Simulation summary

At the HSE06+D3(BJ) level, a 2D sheet of monoclinic ordered MoSe0.5Te1.5 (Pm, no. 6) (1-layer-thick film) shows a computed energy band gap of 0.00 eV.

According to hybrid DFT (HSE06), a neutral Ga vacancy in GaAlS3 (R32) (40-atom cell) has a computed largest eigenvalue gap in the neighborhood of the Fermi level of 2.223 eV and a computed E_LUMO − E_HOMO of 0.000 eV.

At the DFT (LDA) level, antimony replacing magnesium (SbMg) in zincblende MgSe (substituted fraction x = 1/27) (remark: doubtful: it includes the strain energy of another functional's geometry) shows a substitution energy of 4.27 eV.

According to PBEsol+DMFT, rhombohedral Co3Sn4 (R-3m, no. 166) has a long-time d-shell moment in the paramagnet (maximum over sites) of 0.338 μB and a maximum short-time (τ = 0) d-shell moment of 1.428 μB.

At the HSEsol level, nitrogen replacing boron (NB) in hexagonal ZrFe3B2 (P6/mmm, no. 191) (substituted fraction x = 1/12) shows an average DOS within approximately ±0.4 eV of the Fermi level of 0.441 states/eV per atom, an electron spin polarization in an energy window around EF of -1.36 %, a total magnetic moment per cell of 44.13 μB and a largest local magnetic moment (spin contribution) of 2.631 μB.

According to WC, I substituting for Br (site 2 of 2) in CaHBr2 (P-1) (1 in 16) has a computed largest eigenvalue gap in the neighborhood of the Fermi level of 4.798 eV and a computed E_LUMO − E_HOMO of 4.798 eV.

According to DFT (PBEsol), the (11-20) surface of SrAl2 (P6/mmm) (13.9 Å film) has an electron work function of 3.77 eV.

According to GAM, the (100) surface of tetragonal Ag2ZnIn (I4/mmm, no. 139) (thickness t = 8.3 Å) has an electron work function of 4.10 eV.

According to r2SCAN+SOC, Te substituting for As (next to 4 Ga) in Ga4AlP3As2 (Cm) (1 in 6) has a computed largest eigenvalue gap in the neighborhood of the Fermi level of 1.685 eV and a computed E_LUMO − E_HOMO of 0.000 eV.

According to DFT (LDA), the (101) surface of tetragonal NiCu4Al5 (P4/mmm, no. 123) (thickness t = 5.8 Å) (remark: doubtful: it includes the strain energy of another functional's geometry) has a γ_surf of 1.82 J/m^2.

According to M11-L, copper replacing magnesium (CuMg) in tetragonal Mg2Sc3Hf (P4/mmm, no. 123) (substituted fraction x = 1/8) has an average DOS within approximately ±0.4 eV of the Fermi level of 0.793 states/eV per atom.

According to hybrid DFT (HSE06), LaRh2Cu4 (I4/mmm) has an average DOS within approximately ±0.4 eV of the Fermi level of 0.580 states/eV per atom.

According to DFT (r2SCAN), Ba2MgSO6 (Fm-3m) has a cell volume per atom of 11.9 Å3/atom.

At the SevenNet-l3i5 (machine-learned potential) level, tetragonal Co4Cu (I4/m, no. 87) shows an elastic constant C44 of 130.7 GPa, a Poisson's ratio νH in the Hill approximation of 0.342, a polycrystalline longitudinal sound velocity of 5.830 km s⁻¹, a S-wave velocity of the polycrystalline material of 2.859 km s⁻¹ and an elastic-constant Debye temperature TD of 429.8 K.

According to MVS, carbon replacing nitrogen (CN) in monoclinic Y4AlSiNO8 (P2_1/c, no. 14) (substituted fraction x = 1/4) has a total magnetic moment per cell of 1.006 μB and a largest local magnetic moment (spin contribution) of 0.365 μB.

According to DD-r2SCANH+SOC, tetragonal Hf4Fe2PdPtSb4 (I-4, no. 82) has a computed energy band gap of 1.35 eV.

At the hybrid DFT (HSE06) level, selenium replacing titanium (SeTi) in cubic perovskite SrTiO3 (substituted fraction x = 1/8) (remark: doubtful: the cell's symmetry or starting geometry may have kept it from a lower structure) shows a computed largest eigenvalue gap in the neighborhood of the Fermi level of 1.612 eV and a computed E_LUMO − E_HOMO of 1.612 eV. Measurements on undoped SrTiO3 (Pm-3m) find a band gap of 3.2 eV (powder, photoelectrochemical photocurrent spectrum).

According to DFT (r2SCAN), platinum replacing silicon (PtSi) in β-ZrSi (substituted fraction x = 1/12) has an a-axis length of 3.802 Å, a b of 9.982 Å, a unit-cell parameter c of 3.774 Å, a ⟨d⟩ from the doped site to its 9 NNs of 2.743 Å and a change in average atomic volume of 1.627 %.

At the DFT (r2SCAN) level, the (101) surface of tetragonal ordered Mg2In2.5Ga0.5 (P4/mmm, no. 123) (thickness t = 12.8 Å) (remark: doubtful: the cells may differ in a second way, such as a distortion that only some of them made, so their differences needn't come from the stated change) shows a γ_surf of 0.62 J/m^2.

At the DFT (PBEsol) level, β-CaB4O7 shows a computed largest eigenvalue gap in the neighborhood of the Fermi level of 6.418 eV and a computed E_LUMO − E_HOMO of 6.418 eV.

According to HSE12s, platinum replacing nickel (PtNi) in tetragonal Fe2NiB2 (P4/mbm, no. 127) (substituted fraction x = 1/8) has an average DOS within approximately ±0.4 eV of the Fermi level of 0.218 states/eV per atom, an electron spin polarization in an energy window around EF of -44.41 %, a total magnetic moment per cell of 47.47 μB and a largest local magnetic moment (spin contribution) of 3.044 μB.

According to DFT (LDA), AuAg2In (P4/mmm) has an average DOS within approximately ±0.4 eV of the Fermi level of 0.320 states/eV per atom.

According to DFT (PBEsol), a (10-10)-oriented film of Mn3Ga (around 9 Å in thickness) (remark: not the ground state; doubtful: the cells may be in different spin or electronic states, so their differences needn't come from the stated change) has a mean nearest-neighbor separation of 2.463 Å and a z_max − z_min of the atomic positions of 7.526 Å.

At the hybrid DFT (HSE06) level, the (110) surface of cubic MgScPtAu (F-43m, no. 216) (thickness t = 9.2 Å) shows an electron work function of 3.90 eV.